DFT results

Mo$_{3}$W$_{4}$ (C2/m, No. 12) by r²SCAN+SOC → DOS within ~0.2 eV of E$_{F}$ 0.447 states/eV per atom
SnGa$_{3}$Pd$_{4}$Ca$_{2}$ (P$\bar{4}$m2, No. 115), neutral Va$_{Ga}$ center (4-fold site), 30-site supercell, all Δμ = 0 relative to the elemental phases by HSE06 hybrid DFT (remark: doubtful: it includes the strain energy of another functional's geometry) → defect formation energy 1.36 eV
MnFe2Al (I4/mmm), Sn substituting for Al, 1 in 8 by optPBE-vdW (remark: doubtful: the moment doesn't fit the electron count, so bands are partly filled on this k-mesh) → total spin moment per cell 0.577 μ_B, max. atomic spin moment m$_{s}$ 2.300 μ_B
WNa$_{6}$P$_{4}$ (P6$_{3}$mc, No. 186), S$_{P}$ center (7-fold site), 1 out of 16 by r²SCAN+D3(BJ)-ATM → total spin moment per cell 0.998 μ_B, max. atomic spin moment m$_{s}$ 0.466 μ_B
Cr$_{2}$Sc$_{2}$CSi$_{2}$ (C2/m, No. 12) by PET-OMat-S (machine-learned potential) → formation enthalpy -0.57 eV atom⁻¹
Al$_{6}$P$_{2}$As$_{3}$Sb (Pm, No. 6), neutral Sb$_{P}$ center (site 1 of 2), 72-site supercell, all Δμ = 0 relative to the elemental phases by HSE06 hybrid DFT → defect formation energy 1.05 eV
IrSc$_{2}$O$_{6}$ (P4$_{2}$/mnm, No. 136), (001)-oriented surface, 4.7 Å thin film by r2SCAN meta-GGA → workfunction 3.52 eV
rubidium difluoroiodate (Pca2$_{1}$, No. 29), (100)-oriented surface, 12.7 Å thin film by HSE06 hybrid DFT → electron affinity (EA) 1.38 eV
PdLaMg (P$\bar{6}$2m, No. 189), (10$\bar{1}$0)-oriented surface, 19.8 Å thin film by HISS → workfunction 2.75 eV
SnPtS (Pca2$_{1}$, No. 29), (100)-oriented surface, 6.1 Å thin film by DFT (PBEsol) → surface energy 0.74 J/m^2
Heusler AlRh$_{2}$Mn, (110)-oriented surface, 8.4 Å thin film by HSE06 hybrid DFT → workfunction 4.56 eV
InAuMgCa (C2/m, No. 12), (110)-oriented surface, 4.1 Å thin film by r2SCAN meta-GGA (remark: doubtful) → DOS within ~0.2 eV of E$_{F}$ 0.711 states/eV per atom
Sn$_{6}$AsTe$_{3}$S$_{2}$ (C2/m, No. 12), (010)-oriented surface, 6.4 Å thin film by r²SCAN+SOC → workfunction 4.45 eV
Co$_{2}$Fe$_{6}$N (I4/mmm, No. 139), (101)-oriented surface, 12.3 Å thin film by MACE-MPA-0 (machine-learned potential) → surface energy 2.46 J/m^2
hafnium trisulfide (P2$_{1}$/m, No. 11), Na$_{Hf}$ center, 1 out of 8 by r²SCAN+rVV10 → calculated widest DOS gap near the Fermi level E$_{F}$ 0.827 eV, calculated E$_{LUMO}$ − E$_{HOMO}$ 0.084 eV [experimental value: undoped HfS3 (monoclinic P2_1/m, P21/m): band gap 2.45 eV (single crystal, UV-VIS absorption)]
AgIrLa$_{2}$ (R$\bar{3}$m, No. 166), (11$\bar{2}$0)-oriented surface, 12.6 Å thin film by BEEF-vdW → workfunction 3.35 eV
GaCu$_{2}$NiSc$_{4}$ (R$\bar{3}$m, No. 166) by r2SCAN meta-GGA → formation enthalpy -0.45 eV atom⁻¹
Rh4Pt5 (I4/mmm), (110) surface, 11.6 Å film by HSE06 hybrid DFT (remark: doubtful: it includes the strain energy of another functional's geometry) → surface energy 2.14 J/m^2
FeSc$_{6}$Te$_{2}$ (P$\bar{6}$2m, No. 189) by DFT (PBEsol) → a-axis lattice constant 7.613 Å, c 3.737 Å [experimental value: a = 7.683 Å (polycrystal, 295 K, powder X-ray diffraction)]
BaCaSn, (001) film, about 10 Å thick, with Mg for the outermost Ba by DFT (PBEsol) (remark: doubtful: the gap is so narrow that the bands may be crossed or inverted) → calculated minimum direct band gap 0.477 eV
BaSrPdAg (F-43m), Cd substituting for Ag, 1 in 8 by r2SCAN meta-GGA → DOS within ~0.4 eV of E$_{F}$ 0.543 states/eV per atom
W$_{3}$V$_{2}$C$_{2}$N$_{3}$ (P3m1, No. 156), S$_{N}$ center (next to 6 W), 1 out of 12 by DFT (PBEsol) → substitution energy 3.06 eV
cesium octahydrotriborate (Cmcm, No. 63), Si$_{B}$ center (5-fold site), 1 out of 18 by HSE06 hybrid DFT → a-axis lattice constant 7.661 Å, length of lattice vector b 8.672 Å, c 9.334 Å, average of the 2 shortest interatomic distances from the doping site 1.499 Å, volume change per atom 5.756 %
In$_{2}$Pt$_{3}$ (P6$_{3}$/mmc, No. 194), Sb$_{In}$ center (site 3 of 3), 1 out of 16 by r2SCAN meta-GGA → a-axis lattice constant 5.607 Å, c 13.94 Å, average of the 9 shortest interatomic distances from the doping site 2.815 Å, volume change per atom 0.570 %
Zr4Au3In (P4/mmm), neutral Zr-on-In antisite, 32-atom cell, from the pure elements by PET-MAD-S 1.6 (machine-learned potential) → defect formation energy 1.10 eV
L12-ordered Cu$_{3}$Ag, (111)-oriented surface, 6.4 Å thin film by r2SCAN meta-GGA (remark: doubtful: the k-mesh, or the interpolation on it, may be too coarse) → DOS within ~0.2 eV of E$_{F}$ 0.556 states/eV per atom
CoLiNa$_{2}$H$_{6}$ (Fm$\bar{3}$m, No. 225), (110)-oriented surface, 7.4 Å thin film by r2SCAN meta-GGA → ionisation energy 4.74 eV
GaMg$_{2}$PN$_{4}$ (Pmn2$_{1}$, No. 31), Hg$_{Ga}$ center, 1 out of 4 by r2SCAN meta-GGA → a-axis lattice constant 6.272 Å, length of lattice vector b 5.641 Å, c 5.108 Å, average of the 4 shortest interatomic distances from the doping site 2.273 Å, volume change per atom 2.885 %
Sr3Sn2O7 (Cmcm), Ba substituting for Sr (5-fold site), 1 in 12 by r²SCAN+D3(BJ) → calculated widest DOS gap near the Fermi level E$_{F}$ 3.148 eV, calculated E$_{LUMO}$ − E$_{HOMO}$ 3.148 eV
Sc2ZrNiCu2Al3 (Amm2), neutral C interstitial, 36-atom cell, from the pure elements by mBEEF (remark: doubtful: it includes the strain energy of another functional's geometry) → defect formation energy 0.21 eV
beta-tungsten, Ta$_{W}$ center (12-fold site), 1 out of 32 by HSE06 hybrid DFT → DOS within ~0.4 eV of E$_{F}$ 0.304 states/eV per atom
Fe$_{4}$YAs$_{2}$ (P4$_{2}$/mnm, No. 136), (100)-oriented surface, 10.7 Å thin film by r2SCAN meta-GGA → calculated E$_{gap}$ 0.00 eV